DFT results

Ba16Ag15Sb15PH (Cm, monoclinic) | HSEsol | density: 6.49 g/cm³ | energy above competing phases: 22 meV/atom
Na2GeSeS2 (100) (Cmc2_1, orthorhombic), against: water | band alignment (HSE06, as a correction to r2SCAN) | margin for making hydrogen at pH 7 by HSE06: 1.70 eV | margin for making oxygen at pH 7 by HSE06: 0.24 eV | limiting margin for splitting neutral water by HSE06: 0.24 eV
iron(III) antimonate (110) (P2/c, monoclinic) | DFT (r2SCAN) | surface energy: 1.34 J/m²
SrPtO3 (P63cm) | hybrid DFT (HSE06) | theoretical band gap: 3.60 eV
ThMn7Pt24 (P4/mmm, tetragonal) | DFT (r2SCAN) | bulk modulus: 208 GPa
CrVO4-type gallium orthophosphate (112) (Cmcm, orthorhombic) | DFT (r2SCAN) | surface energy: 0.58 J/m²
NbSbS2 (0001) (R-3m, rhombohedral), slab: large | the study of adsorption in BEEF-vdW (on RPBE's structures) | spread of the adsorption energy of COOH over BEEF-vdW's ensemble: 0.30 eV | spread of the adsorption energy of HCOO over BEEF-vdW's ensemble: 0.36 eV | spread of the adsorption energy of COOH less that of HCOO over BEEF-vdW's ensemble: 0.12 eV
CaGdLuO4 (Pnma, orthorhombic) | DFT (r2SCAN) | density: 7.68 g/cm³ | energy above competing phases: 51 meV/atom | cohesive energy: 6.69 eV/atom
Ba2Sr2CuAsS3 (P6_3/mmc, hexagonal) | DFT (r2SCAN) | formation energy: -1.92 eV per atom
Cd3SbI3 (Cmc21) | r2SCAN+rVV10 | shear modulus: 7 GPa | Young's modulus: 19 GPa
Na2Sc5S6 (R-3m, rhombohedral) | r2SCAN+rVV10 | density: 2.99 g/cm³ | energy above competing phases: 24 meV/atom | cohesive energy: 5.15 eV/atom | states at Fermi level: 0.39 per eV per atom
Cs2LiGaAs2 (010) (Ibam, orthorhombic) | r2SCAN+rVV10 | semilocal ionisation energy: 1.61 eV | semilocal electron affinity: 0.23 eV
NdZnAsO (R-3m, rhombohedral) | the study of doping limits (r2SCAN, against HSE06's band edges) | p-type doping limit above the valence-band top: -0.99 eV | n-type doping limit below the conduction-band bottom: 0.59 eV
LiMgOF (P-6m2) | DFT (r2SCAN) | theoretical band gap: 5.12 eV
Ba2Sc8Ir5Cu3 (001) (P4/nmm, tetragonal) | DFT (r2SCAN) | surface energy: 0.21 J/m²
NdIr2 (Fd-3m, cubic) | DFT (r2SCAN) | formation energy: -0.78 eV per atom; vs experimental value: formation enthalpy -202.8 kJ/mol, or -0.7006 eV/atom (powder, direct synthesis calorimetry)
CuTcO4 (P21/c) | DFT (r2SCAN) | magnetic moment: 0.00 μB per atom
NiZn3 (10-10) (P6_3/mmc, hexagonal) | RPBE (remark: on (10−10), next to Ni) | energy of H2's fragments side by side in RPBE: 0.29 eV
PtAl7F24 (P-1, triclinic) | DFT (r2SCAN) (remark: the magnetic order is undecided) | largest atomic moment: 0.57 μB | magnetisation: 0.03 T | lead of parallel spins over the best other order: 0.0 meV per magnetic atom
In7As5Te3 (Cc, monoclinic) | r2SCAN+rVV10 | bulk modulus: 44 GPa
AcPaC2 (R-3m) | r2SCAN+rVV10 | density: 10.47 g/cm³ | energy above competing phases: 173 meV/atom | cohesive energy: 6.75 eV/atom | states at Fermi level: 0.64 per eV per atom
RhBe (Pm-3m, cubic) | DFT (r2SCAN) | shear modulus: 113 GPa | Young's modulus: 290 GPa
Sr4La2Bi2Zn3NiTa4O24 (P-1, triclinic) | DFT (r2SCAN) | volume: 12.8 Å³ per atom
V3F14 (P2_1/c, monoclinic) | r2SCAN+rVV10 | volume: 13.5 Å³ per atom